The (10-10) surface of hcp Hf [P63/mmc] (13.7 Å film) was studied in PBE, where its density of states within about 0.2 eV of the Fermi energy equals 1.172 states/eV per atom.
Within BLYP, a 2D sheet of Ge$_4$H (F substituted for the outermost H atoms) is found to have an E$_{vac}$ − E$_{VBM}$ of 6.76 eV.
Within PBE, a (11$\bar{2}$0) slab of C$_2$Cs$_2$Pd [P$\bar{3}$m1, #164] (thickness t = 5.8 Å) is found to have a nearest-neighbor distance averaged over all atoms of 2.162 angstrom, a height difference between the highest and lowest nuclei in the film of 3.716 angstrom and a shortest interatomic distance of 1.272 angstrom.
Within PBE, Co$_7$Fe$_9$ [Pm$\bar{3}$m, #221] is found to have a density of states within about 0.4 eV of the Fermi energy of 0.666 states/eV per atom, a spin polarization P close to the Fermi level of -36.20 % and a maximum spin magnetic moment on a single atom of 2.725 Bohr magnetons.
Within PBEsol, Al$_3$Ge$_3$H$_3$Pb$_2$Sr [R3, #146] is found to have an E$_{form}$ of -0.08 eV atom⁻¹.
CaCu5-type Co$_5$Y was studied in PBEsol, where its spin polarization P close to the Fermi level equals -71.71 % and its maximum spin magnetic moment on a single atom equals 1.566 Bohr magnetons. In the lab, Co5Y (P6/mmm) shows an ordered moment of 1.77 μB (for Co, the larger of two sites' moments, by polarised neutron diffraction).
A (11$\bar{2}$0) slab of BrKO$_3$ [R3m, #160] (thickness t = 9.1 Å) was studied in SCAN (remark: doubtful: it includes the strain energy of another functional's geometry), where its E$_{surf}$ equals 0.21 J/m².
Within PET-OMat-S (machine-learned potential), the (110) surface of In2AgSn [P4/mmm] (9.4 Å film) is found to have an E$_{surf}$ of 0.35 J/m².
A (11$\bar{2}$0) slab of AlO$_3$Y [R$\bar{3}$c, #167] (thickness t = 10.5 Å) was studied in PBEsol, where its E$_{vac}$ − E$_{VBM}$ equals 6.59 eV.
AlSi2TaO8 [I-4m2] was studied in LDA, where its E$_{form}$ equals -3.16 eV atom⁻¹.
Within PBE+D3(BJ), a 2D sheet of 1T-Se$_2$Sn (5-layer) is found to have an energy of cleavage of 0.38 J/m².
Within PBEsol, a (110) slab of delta′-NTi$_2$ [I4$_1$/amd, #141] (thickness t = 4.4 Å) is found to have a density of states within about 0.2 eV of the Fermi energy of 1.248 states/eV per atom.
AgAu$_3$In [P3m1, #156] was studied in PET-OMat-S (machine-learned potential), where its atomic volume equals 21.0 Å³/atom.
Within PBE, InN$_2$Sc [P$\bar{4}$m2, #115] is found to have a density ρ of 5.081 g/cm^3, a nearest-neighbor distance averaged over all atoms of 2.133 angstrom, a mean separation ⟨d⟩ between scandium and its 4 closest neighbors of 2.112 angstrom and a mean separation ⟨d⟩ between indium and its 4 closest neighbors of 2.194 angstrom.
Within PBE+D3(BJ), $\mathrm{Br_{Se}}$ in MoNbS$_3$Se [P3m1, #156] (site fraction 1/4) is found to have a density of states within about 0.4 eV of the Fermi energy of 0.284 states/eV per atom.
A (11$\bar{2}$0) slab of CuPt-ordered AsIn$_2$P [R3m, #160] (thickness t = 4.2 Å) was studied in PBE, where its computed E$_g$ (direct) equals 1.746 eV.
Within r²SCAN+D3(BJ), a 2D sheet of Bi$_2$Te$_3$ [R$\bar{3}$m, #166] (1 ML) is found to have an EA of 4.21 eV. When Bi2Te3 (R-3m) is measured, the electron affinity is 5.2 eV.
Within PBE, $\mathrm{V_{Cd}}$[0] (site 2 of 2) in Cd$_2$Te$_3$Zn [P3m1, #156] (24-atom simulation cell) is found to have a mean radial displacement of the defect's first coordination shell (positive outward) of -0.234 angstrom and a maximum change in position of a host atom of 0.242 angstrom.
Within revPBE+D3(BJ), a 2D sheet of Bi$_2$SeTe$_2$ is found to have an EA of 4.35 eV.
$\mathrm{V_{Au}}$[0] (site 4 of 4) in AgAu$_3$ [R$\bar{3}$m, #166] (32-atom host supercell, Au-rich regime) was studied in PBE (remark: doubtful: it includes the strain energy of another functional's geometry), where its E$_f$ equals 0.38 eV.
Within Buckingham (force field), a (001) slab of O$_2$Ti [Pnma, #62] (thickness t = 13.5 Å) is found to have an E$_{surf}$ of 0.74 J/m². When O2Ti (rutile, P42/mnm) is measured, the mean surface energy is 2.2 J/m² (surface enthalpy).
Within PBEsol, Ge$_2$Mn$_2$Th [I4/mmm, #139] is found to have an elastic modulus C$_{13}$ of 102.5 GPa, an elastic modulus C$_{33}$ of 200.5 GPa, an elastic modulus C$_{44}$ of 95.27 GPa, a maximum spin magnetic moment on a single atom of 1.883 Bohr magnetons and a Poisson's ratio (Hill) of 0.300. As measured, Ge2Mn2Th (phase not stated) has an ordered moment of 1.8 μB (for Mn, 80 K, approximate, common to the compound series, neutron diffraction).
TiTaNbC3 [I4mm] was studied in PET-MAD-S 1.6 (machine-learned potential), where its atomic volume equals 10.9 Å³/atom.
Within PBE+D3(BJ), Sn3S2Se4 [Cm] is found to have a length of lattice vector a of 13.55 angstrom, a lattice parameter b of 3.780 angstrom, a unit-cell parameter c of 8.842 angstrom, a density ρ of 5.551 g/cm^3, a nearest-neighbor distance averaged over all atoms of 2.652 angstrom and a conventional unit cell angle β of 103.5 deg.